Crystal; Symmetry; System; measured; Method; Remark; Result
tetragonal CuNa₂RbO₂; I4/mmm, no. 139; in the unit cell of CsNa₂CuO₂; -; GAM; -; theoretical minimum direct band gap 1.609 eV
monoclinic LiNa₂O₃; Cm, no. 8; -; -; r²SCAN; -; theoretical minimum direct band gap 2.246 eV
orthorhombic Ga₆InP₇; Imm2, no. 44; +2.4% biaxial strain parallel to (001); -; AM05; -; theoretical minimum direct band gap 1.290 eV
Mg2Hg2Se3Te; R3m; on the lattice of Cd2Hg2Se3Te; -; HSE; -; theoretical minimum direct band gap 0.765 eV
Ca3PBr3; Pm-3m; -1.5% uniaxial strain along [001]; -; HSE; -; theoretical minimum direct band gap 2.462 eV
rutile MgF₂; P4₂/mnm, no. 136; -; optical gap 11.8 eV (single crystal); HSE; -; theoretical minimum direct band gap 9.381 eV
K4H2ClBr; P2/m; -1.5% biaxial strain in the (001) plane; -; DD-RSH-CAM; -; theoretical minimum direct band gap 6.741 eV
rhombohedral HgNa₂Rb₂As₂; R-3m, no. 166; in the unit cell of K₂Na₂HgAs₂; -; GW (G₀W₀@HSE06); -; theoretical minimum direct band gap 1.925 eV
cubic PbZr₃Ba₄O₁₂; Im-3m, no. 229; uniaxial strain ∥ [111]: +0.8%; -; HSE; -; "theoretical minimum direct band gap 3.991 eV; E(ε) − E(0) 0.644 meV/atom; uniaxial stress (+ tensile, − compressive) 1.729 GPa"
orthorhombic Mg₂CaSe₃; Immm, no. 71; -; -; evGW0@r²SCAN; -; theoretical minimum direct band gap 3.774 eV
In2Al3N5; R-3m; at 7.5 GPa; -; r²SCAN; -; theoretical minimum direct band gap 3.200 eV
powellite (MoCaO₄); -; +2% equibiaxial strain in (001), other strain components zero; unstrained MoCaO4 (I41/a): band gap 3.87 eV (powder, optical band gap); GGA-PBEsol; -; theoretical minimum direct band gap 3.411 eV
hexagonal Al₂GaN₃; P6₃mc, no. 186; +1% equibiaxial strain in (0001), other strain components zero; Al2GaN3 (alloy, P63mc): band gap 4.87 eV (film, optical transmittance and reflectance); HSE03; -; theoretical minimum direct band gap 4.217 eV
Cd4HgS4Te; Imm2; +1% biaxial strain in the (001) plane; -; HSE; -; "theoretical minimum direct band gap 1.138 eV; E(ε) − E(0) 0.815 meV/atom; mean in-plane stress σ∥ (positive = tensile) 0.475 GPa"
trigonal Mg₂Cd₂STe₃; P3m1, no. 156; -; -; HSE; -; theoretical minimum direct band gap 1.932 eV
tetragonal TaLiNa₂S₄; P-42m, no. 111; uniaxial strain ∥ [100]: +2%, transverse dimensions constant; -; TPSSh; -; theoretical minimum direct band gap 4.148 eV
ZnAs; Pbca; at 8 GPa; -; HSE; doubtful; theoretical minimum direct band gap 1.725 eV
tetragonal HgMgC₄N₄S₄; I-4, no. 82; -; -; r²SCAN0; -; theoretical minimum direct band gap 5.008 eV
orthorhombic CrSi₂; Fddd, no. 70; +3% biaxial strain parallel to (001); unstrained CrSi2 (P6222): smallest direct gap 0.67 eV (optical absorption); DFT-LDA; doubtful: the gap is so narrow that the bands may be crossed or inverted; theoretical minimum direct band gap 0.592 eV
monoclinic NbAlO₄; P2/c, no. 13; +2% equibiaxial strain in (100), other strain components zero; -; evGW0@r²SCAN; -; theoretical minimum direct band gap 5.246 eV
In4GaAs5; Imm2; on the lattice of In4GaP5; In0.8Ga0.2As (alloy, zinc blende, F-43m): band gap 0.56 eV (film, 77 K, photoluminescence); HSE; -; theoretical minimum direct band gap 1.139 eV
tetragonal ordered Sc₀.₅In₀.₅N; I4₁/amd, no. 141; -; -; HSE; -; theoretical minimum direct band gap 2.790 eV
tetragonal GaTlLi₂Te₄; I-4, no. 82; -; -; GW (G₀W₀@PBEsol); -; theoretical minimum direct band gap 1.799 eV
InGaSb2O8; P-1; -; -; TPSSh; -; theoretical minimum direct band gap 2.157 eV